Simulation summary

DFT (r2SCAN) run on FrRhF6 (No. 148), substitutional sulfur on the fluorine site, 1 out of 18 finished: net spin moment of the cell = 6.999 μB, largest spin moment on one atom = 1.111 μB
hybrid DFT (HSE06) run on Pt2NiCuAl6(11-20) (No. 156), t_film = 8.3 Å (remark: doubtful: it includes the strain energy of another functional's geometry) finished: surface energy = 1.54 J/m²
hybrid DFT (HSE06) run on Ag2InGaGeO6 (No. 5) (remark: doubtful: it includes the strain energy of another functional's geometry) finished: energy of mixing from Ag2In2GeO6 and Ag2Ga2GeO6 in the C2/m structure = 14.59 meV/atom
DFT-PBEsol run on double perovskite Ca2FeMoO6 finished: volume = 11.3 Å³ per atom [measured: volume = 11.52 Å³/atom (diffraction)]
HSE06@PBE run on matlockite-type BaFI(100), t_film = 13.8 Å finished: calculated smallest direct gap = 4.579 eV
DFT (r2SCAN) run on La4RuCuAu2 (No. 25) finished: volume = 26.2 Å³ per atom
hybrid DFT (HSE06) run on B8As3P5 (No. 8) finished: formation energy = -0.33 eV per atom
vdW-DF-cx run on Sr3AlO (Pm-3m), N substituting for O, 1 in 8 finished: density of states within about 0.4 eV of the Fermi level = 0.703 states/eV per atom
hybrid DFT (HSE06) run on SrRh2B2N (I4/mmm), Ca substituting for Sr, 1 in 5 (remark: doubtful: it includes the strain energy of another functional's geometry) finished: substitution energy = -0.21 eV
r2SCAN+SOC run on Ca3Ga4Al2(010) (No. 12), t_film = 8.8 Å finished: density of states within about 0.2 eV of the Fermi level = 0.553 states/eV per atom
DFT (r2SCAN) run on indium(III) telluride (No. 8) finished: calculated widest gap near the Fermi level = 0.554 eV, calculated gap between filled and empty levels = 0.554 eV [measured: In2Te3 (F-43m): band gap = 1.0 eV (298 K)]
r2SCAN+D3(BJ)-ATM+SOC run on Sc3Ir2In3 (P-62m), (10-10) surface, 6.4 Å film finished: work function = 3.70 eV
DFT-PBEsol run on Nb8TaAl3Mo4 (Pm-3m) finished: density of states within about 0.4 eV of the Fermi level = 0.745 states/eV per atom
DFT (r2SCAN) run on Ta4Nb (I4/m), neutral Nb vacancy, 25-atom cell, Nb-rich finished: formation energy = 3.14 eV
DFT (LDA) run on Au3Ag6In2, (001) slab, thickness: approx. 10 Å, indexing: ordered cell (remark: doubtful) finished: density of states within about 0.2 eV of the Fermi level = 0.300 states/eV per atom
hybrid DFT (HSE06) run on KAg3ZrSe3S (R3m) finished: formation energy = -0.91 eV per atom
optPBE-vdW run on YLuSi2 (No. 6) finished: volume = 21.1 Å³ per atom
r2SCAN+SOC run on triuranium silicide(101) (No. 140), t_film = 9.7 Å finished: calculated band gap = 0.00 eV [measured: bulk U3Si (I4/mcm): band gap = 0 eV (metallic, no gap)]
DFT (r2SCAN) run on MgCuAs(10-10) (No. 186), t_film = 14.2 Å (remark: doubtful) finished: work function = 4.51 eV
hybrid DFT (HSE06) run on NbWMo (No. 12) finished: density of states within about 0.2 eV of the Fermi level = 0.406 states/eV per atom
DFT (r2SCAN) run on Ca2LaRuO6 (No. 7), substitutional strontium on the calcium site (6-fold site), 1 out of 8 (remark: not the ground state) finished: net spin moment of the cell = 12 μB, largest spin moment on one atom = 1.809 μB
DFT (r2SCAN) run on antifluorite magnesium germanide (No. 225), substitutional rhodium on the magnesium site, doped with 6.25% rhodium finished: lattice constant a = 6.318 Å, mean distance from the doped site to its 4 nearest neighbours = 2.629 Å, change in volume per atom = -2.273 %
hybrid DFT (HSE06) run on Cu2ZnGeTe4 (No. 82), substitutional sulfur on the tellurium site, 1 out of 16 finished: calculated gap between filled and empty levels = 0.598 eV
optPBE-vdW run on yttrium monosilicide (No. 11) finished: volume = 21.9 Å³ per atom
r2SCAN+rVV10 run on Zr6FeGa2 (No. 189), neutral iron antisite on the zirconium site (14-fold site), supercell of 27 atoms finished: density of states within about 0.4 eV of the Fermi level = 0.948 states/eV per atom, spin polarisation near the Fermi level = -1.54 %, net spin moment of the cell = 3.13 μB, largest spin moment on one atom = 2.932 μB
LAK run on CrSi2 (Fddd), (001) surface, 10.5 Å film finished: work function = 4.10 eV [measured: CrSi2 (C40, P6222): work function = 3.9 eV]
hybrid DFT (HSE06) run on TiPd2 (C2/m) finished: calculated band gap = 0.00 eV
DFT (r2SCAN) run on InGa5P4As2 (No. 21) finished: calculated widest gap near the Fermi level = 1.436 eV, calculated gap between filled and empty levels = 1.436 eV
DFT (r2SCAN) run on Ca2NF (Fd-3m), (001) surface, 9.9 Å film finished: electron affinity = 1.35 eV
MACE-MPA-0 (machine-learned potential) run on LaScRhSi2(100) (No. 119), t_film = 6.2 Å finished: surface energy = 1.37 J/m²
SevenNet-l3i5 (machine-learned potential) run on YAlO3 (Pmc21) finished: shear modulus (Hill average) = 78.95 GPa, Young's modulus (Hill average) = 200.8 GPa, Poisson's ratio (Hill average) = 0.272, longitudinal speed of sound in a polycrystal = 7.233 km/s, transverse speed of sound in a polycrystal = 4.048 km/s, elastic Debye temperature = 597.9 K [measured: YAlO3 (perovskite structure, Pnma): longitudinal speed of sound = 8.12 km/s (polycrystal), transverse speed of sound = 4.57 km/s (polycrystal)]
MS-B86bl run on NbPt3(100) (No. 59), t_film = 9.1 Å finished: work function = 4.96 eV